DFT-HSE06 run on tetragonal Bi2O2Te [I4/mmm, tetragonal] finished: calculated min. direct gap = 1.72 eV
DFT-r2SCAN run on monoclinic Ir3YB2 [C2/m, monoclinic] finished: mean atomic volume = 14.0 A^3/atom; vs measured: volume = 13.18 Å³/atom (diffraction)
optB86b-vdW run on rhombohedral ordered Ga0.5Al1.5PSe [R3m, rhombohedral] finished: mean atomic volume = 22.9 A^3/atom
VASP (PBEsol) run on Be-doped BAs (10^19 cm⁻³) grown at 900 °C with an anion share of 0.4 finished: decimal logarithm of the hole number density per cubic centimetre = 19.00, dopant supersaturation = -0.384 eV
B3LYP-D3(BJ) run on HF with TFA additive at 150 °C, 15000 Pa (remark: the pressure is the additive's, beside 1,000 Pa of HF) finished: transition-state energy with the helper on nitride = -0.45 eV, additive-assisted transition-state energy on oxide = 0.26 eV
DFT-r2SCAN run on ε-InNi [P6/mmm, hexagonal] finished: theoretical density = 8.46 g/cm3, decomposition energy (negative if stable) = -33 meV per atom, crystal binding energy relative to isolated atoms = 3.75 eV per atom, total density of states (TDOS) at E_F = 0.42 per eV per atom
DD-r2SCANH with spin-orbit coupling run on KBaBiO4 [I4mm] finished: calculated bandgap = 3.37 eV
DFT-r2SCAN run on orthorhombic BeNi5 [Cmmm, orthorhombic] finished: net spin moment = 0.42 μB per atom
DFT-r2SCAN run on hexagonal SnPt2Tm [P6_3/mmc, hexagonal] (remark: 4f moments left out) finished: net spin moment = 0.00 μB per atom
DFT-PBE run on K2W3P3 [P-6m2] finished: ΔE_f = -0.30 eV per atom
r2SCAN+rVV10 run on rhombohedral YOCl finished: mean atomic volume = 19.2 A^3/atom; vs measured: YOCl (P4/nmm): volume = 16.75 Å³/atom (diffraction)
DFT-PBE run on orthorhombic Sn2NiSr(0 0 1) surface [Cmcm, orthorhombic], NSP calculation finished: surface energy γ = 0.71 J/m2
DFT-r2SCAN run on orthorhombic Pd9TcCAs [Pmm2, orthorhombic] finished: maximum local moment m_max = 0.80 Bohr magnetons, μ_0M = 0.00 T, modulus of the electron spin polarization P(E_F) = 0.0 %, lowest energy among non-FM spin configurations, referenced to FM = -5.3 meV per magnetic atom
DFT-r2SCAN run on hexagonal ZnBaSiO4 [P6_3, hexagonal] finished: theoretical density = 4.67 g/cm3, decomposition energy (negative if stable) = 15 meV per atom, crystal binding energy relative to isolated atoms = 5.58 eV per atom
DFT-PBE run on tetragonal Pb2Rh(1 0 0) surface [I4/mcm, tetragonal] finished: surface energy γ = 0.51 J/m2
r2SCAN with core polarisation run on negatively charged NV center in diamond at a strain of (+0.6%, +0.6%, 0%) and a ¹³C abundance of 2.45% finished: a_iso(¹³C) at C1 = 143 MHz